With DFT (r2SCAN), we obtain for Ti27C27H in P3m1 (NSP calculation) a density of 4.89 g/cm3, an energy of cohesion of 7.03 eV/atom and a density of states at the Fermi level of 0.131 per eV per atom.
With hybrid DFT (HSE06), we obtain for Ca4IrO6 in R-3c (remark: the magnetic order is undecided) a maximum local magnetic moment of 0.50 μ_B, a saturation magnetic polarisation Js of 0.08 T and an energy by which FM order is favored over the best competing order of -1 meV per magnetic atom. When Ca4IrO6 (R-3c) is measured, the ordered moment is 0.42 μB (for Ir, taking the moments' arrangement from a calculation, at 4 K, by neutron diffraction, on a powder).